DFT results

Rh5RuAl6 in Cmmm by PET-OMat-S (machine-learned potential) => volume 13.5 Å³/atom
Y2SnTe4 in No. 8, pressurized to 2 GPa by hybrid DFT (HSE06) => volume 33.1 Å³/atom
InSb (indium monoantimonide) in No. 63, ε_biax = +0.5% in the (010) plane by DFT (r2SCAN) => density of states within about 0.4 eV of the Fermi level 0.381 states/eV per atom, energy relative to the unstrained cell 0.407 meV/atom, mean in-plane stress, positive in tension 0.351 GPa
WRe2S2Se4 in No. 8 by r2SCAN+D3(BJ) => density 8.765 g/cm³, mean distance to the nearest neighbour 2.439 Å, lattice constant a 16.04 Å, lattice constant b 3.156 Å, lattice constant c 7.504 Å, β of the conventional cell 110.9 °
HfTiSe3Te in Cm by rev-vdW-DF2 => formation energy -1.12 eV/atom
TiAuGa in No. 187 by OFR2 => volume 16.0 Å³/atom
CoSn2 in I4/mcm, -0.8% biaxial strain in the (100) plane by WC => density of states within about 0.2 eV of the Fermi level 0.498 states/eV per atom
C18H8N4O2 in C2/m, at 1 GPa by r2SCAN+D3(BJ) => volume 9.1 Å³/atom [lab value: C18H8N4O2 (C2/m) at ambient pressure: volume 10.04 Å³/atom (296 K, diffraction)]
GdCuSi in No. 194, biaxially strained by -4.5% in the (10-10) plane, cell otherwise fixed by DFT (r2SCAN) => magnetic moment 2.37 μB/atom [lab value: unstrained GdCuSi (AlB2 type, P6/mmm): saturation moment per atom 2.3 μB]
Ni2PdIn2 in No. 156, constrained to the Ni2CuIn2 lattice by DFT (PBEsol) => density of states within about 0.2 eV of the Fermi level 0.545 states/eV per atom, shear modulus (Hill average) 45.47 GPa, Young's modulus (Hill average) 124.1 GPa, elastic constant C11 205.6 GPa, elastic constant C12 132.0 GPa, elastic constant C13 99.48 GPa
C6H7NTe3 in No. 11 by HSE06+D3 => electron effective mass 1.36 m_e
ordered SnSe0.75Te0.25, 2D slab, biaxial strain ε∥ = +1.5% by hybrid DFT (HSE06) => electron effective mass 0.17 m_e